Calculated properties

LiORb (Pnma, no. 62) by r2SCAN -> E_f -1.52 eV per atom
AcGaO (Cmcm, no. 63) by r²SCAN+rVV10 -> density ρ 7.46 g/cm³, energy relative to competing phases 70 meV atom⁻¹, cohesive energy of the solid 5.49 eV per atom, density of states at the Fermi level 0.24 per eV per atom
BK3P2 (P2_1/c, no. 14) by HSE06 -> theoretical band gap 2.64 eV
strontium nitride bromide (Sr2NBr) (R-3m, no. 166) by HSE06 -> theoretical smallest direct gap 2.94 eV
RaAu (P63/mmc) by r2SCAN -> cohesive energy of the solid 3.05 eV per atom, density of states at the Fermi level 0.853 per eV per atom
TlCl (I41/amd) by r²SCAN+rVV10 -> magnetic moment per atom 0.00 Bohr magnetons per atom
La2O4Zn (Cmce, no. 64) by r2SCAN -> density ρ 6.88 g/cm³, cohesive energy of the solid 6.00 eV per atom
Al2NaSi2 (P-3m1, no. 164) by anisotropic Eliashberg theory in PBEsol -> Tc obtained by solving the anisotropic Eliashberg equations 0.6 K
cubic antiperovskite Ca3NSb by HSE06 -> theoretical band gap 1.10 eV
C15 CeOs2 by r2SCAN -> density ρ 15.81 g/cm³, energy relative to competing phases 15 meV atom⁻¹, cohesive energy of the solid 6.96 eV per atom, density of states at the Fermi level 0.90 per eV per atom
rhenium selenide sulfide (ReSeS) (F-43m, no. 216) by r2SCAN -> density ρ 8.66 g/cm³, energy relative to competing phases 7 meV atom⁻¹, cohesive energy of the solid 4.91 eV per atom
Mg2N4WZn (I-42m, no. 121) by r2SCAN -> magnetic moment per atom 0.00 Bohr magnetons per atom
C4Hf3Sc (Pm-3m, no. 221) by linear response in PBEsol -> dimensionless e-ph coupling constant 0.21
BrCa2H2 (P-3m1, no. 164) by r²SCAN+rVV10 -> magnetic moment per atom 0.11 Bohr magnetons per atom
H2Li2Pd (I4/mmm, no. 139) by r²SCAN, from the Fermi surface -> mean plasma frequency 3.28 eV
ZB indium monoarsenide by HSE06, on the structure from r²SCAN+rVV10, of the electrons alone, at long wavelengths -> optical birefringence from the HSE06 hybrid functional 0.000, n (HSE06) 3.456 [experimental value: refractive index 3.42 (at 10000 nm)]
Br2PdSe (P-1, no. 2) by r²SCAN+rVV10 -> hole effective mass in the heaviest direction 5.74 mₑ, splitting between the top two valence bands at the VBM 0.07 eV, smallest vertical gap to the next band up among states near the conduction band edge 0.01 eV, smallest separation ΔE_min to the next band for near-edge hole states 0.01 eV, average in-plane electron effective mass 0.71 mₑ
BrN3Sr2U (P-6m2, no. 187) by r²SCAN, for its lowest face -> specific surface energy 0.51 J/m², surface ionization energy 5.17 eV
Nb3Os (P4/mmm, no. 123) by r2SCAN -> density ρ 11.60 g/cm³, energy relative to competing phases 26 meV atom⁻¹, cohesive energy of the solid 7.14 eV per atom, density of states at the Fermi level 0.42 per eV per atom [experimental value: Nb3Os (Pm-3n): density 11.59 g/cm³]
AcCl4Li (I4_1/a, no. 88) by LDA -> inverse absorption coefficient α⁻¹ at 30.4 nm from time-dependent density functional theory 153.5 nm, inverse absorption coefficient α⁻¹ at 58.4 nm from time-dependent density functional theory 8.7 nm, reflectance at a wavelength of 30.4 nm from time-dependent density functional theory 0.38 %, reflectance at a wavelength of 58.4 nm from time-dependent density functional theory 9.4 %, ratio of the absorption depth at 30.4 nm to that at 58.4 nm 17.6
bismuth thiobromide (BiSBr) (Pnma, no. 62) by r²SCAN+rVV10 -> density ρ 6.10 g/cm³, energy relative to competing phases 16 meV atom⁻¹, cohesive energy of the solid 3.01 eV per atom [experimental value: density 6.83 g/cm³ (298 K, X-ray)]
CsSe5Y4 (P-6m2, no. 187) by r²SCAN+rVV10 -> spectral width of the transparent region above the lowest plasmon frequency 0.00 eV, bandwidth of hyperbolic dispersion 0.40 eV, CIE 1976 a,b chroma 41, lightness index L* 58, CIELAB red–green component 22, yellowness (b*) 35
CdMg2MoO6 (R3, no. 146) by r2SCAN -> magnetic moment per atom 0.00 Bohr magnetons per atom
H4K2Mg (I4/mmm, no. 139), temperature: 600, bands: hse06, doping: 21 by Boltzmann transport with scattering in proportion to the density of states (r²SCAN's bands fitted to HSE06's, with spin-orbit coupling) -> Seebeck coefficient at 600 K and an electron concentration of 10²¹ cm⁻³ with a scattering rate proportional to the density of states -23 uV/K, p-type Seebeck coefficient S (p = 10²¹ cm⁻³, T = 600 K, τ⁻¹ ∝ DOS) 124 uV/K
Mn2SSe (R-3m, no. 166) by r2SCAN -> electron density-of-states effective mass 3.40 mₑ, smallest principal value of the conduction-band effective mass tensor 1.21 mₑ, effective electron mass mn* in the direction of largest mass 2.53 mₑ, vertical energy gap from the conduction band edge to the next band up 0.60 eV, DOS effective mass md* for holes 0.85 mₑ, lowest hole effective mass in any crystal direction 0.32 mₑ
Pt4CuGaGe (P4/mmm) by r2SCAN -> volume per atom 15.1 A^3/atom
F2Nb2O6Zr (Cm, no. 8) by r²SCAN+rVV10 -> density ρ 4.82 g/cm³, energy relative to competing phases 72 meV atom⁻¹, cohesive energy of the solid 6.73 eV per atom
Ba2OBr2 (Ibam) by r²SCAN+rVV10 -> volume per atom 30.9 A^3/atom
CaCdGe (P-62m, no. 189) by PBEsol, at 300 K with vibrations -> V(300 K) from PBEsol including phonons 22.69 A^3/atom
antimony selenide iodide (SbSeI) (C2/m, no. 12) by r2SCAN -> volume per atom 36.3 A^3/atom [experimental value: SbSeI (Pnma): volume 31.15 Å³/atom (diffraction)]
AlAuZr (Pnma, no. 62) by r2SCAN -> maximum on-site magnetic moment 0.28 μB, saturation magnetization 0.11 T, Fermi-level spin polarization magnitude 20 %, energy by which FM order is favored over the best competing order 8 meV per magnetic atom
MgPt4Al4 (I4/mmm) by PBE -> density ρ 11.04 g/cm³, energy relative to competing phases 112 meV atom⁻¹, cohesive energy of the solid 5.02 eV per atom, density of states at the Fermi level 0.27 per eV per atom